DFT results

At the hybrid DFT (HSE06) level, a neutral Al vacancy (next to 4 N) in Ga4Al4N5As3 in Cm (32-atom cell, from the pure elements) (remark: doubtful: it includes the strain energy of another functional's geometry) shows a formation energy of 0.9 eV. According to HSEsol, a Cu dopant on a Ni site (Cu_Ni) (next to 4 Mo and 8 Pt) in MoPt4Ni3 in C2/m (1 in every 12 substituted) (remark: doubtful: the cells may be in different spin or electronic states, so their differences needn't come from the stated change) has a density of states within about 0.4 eV of the Fermi level of 0.369 states/eV per atom, a spin polarisation near the Fermi level of -1.11 % and a net spin moment of the cell of 16.85 μB. At the DFT (r2SCAN) level, BaLa3Ag4 in P4/mmm shows a lattice constant a of 5.497 Å and a lattice constant c of 7.689 Å. At the DFT (PBEsol) level, TaNbMoMn in F-43m shows an elastic constant C44 of 78.71 GPa, a Poisson's ratio (Hill average) of 0.316, a longitudinal speed of sound in a polycrystal of 5.662 km/s, a transverse speed of sound in a polycrystal of 2.937 km/s and an elastic Debye temperature of 395.6 K. At the DFT (r2SCAN) level, Ta substituting for Hf in HfPd4Al3 in R-3m (1 in 4) shows a lattice constant a of 4.407 Å, a lattice constant c of 21.71 Å, a mean distance from the doped site to its 14 nearest neighbours of 2.885 Å and a change in volume per atom of -0.533 %. According to DFT (r2SCAN), Mg4W3TeO16 in C2 has a formation energy of -2.5 eV/atom. According to HISS, the (010) surface of Ba2CoB2O6 in C2/m (7.9 Å film) (remark: not the ground state) has a computed band gap of 5.0 eV. According to DFT (PBEsol), Au substituting for Ga in chalcopyrite CuGaS2 in I-42d (12.5% Au) has a computed widest gap near the Fermi level of 0.611 eV and a computed gap between filled and empty levels of 0.000 eV. When undoped CuGaS2 (chalcopyrite, I-42d) is measured, the band gap is 2.43 eV.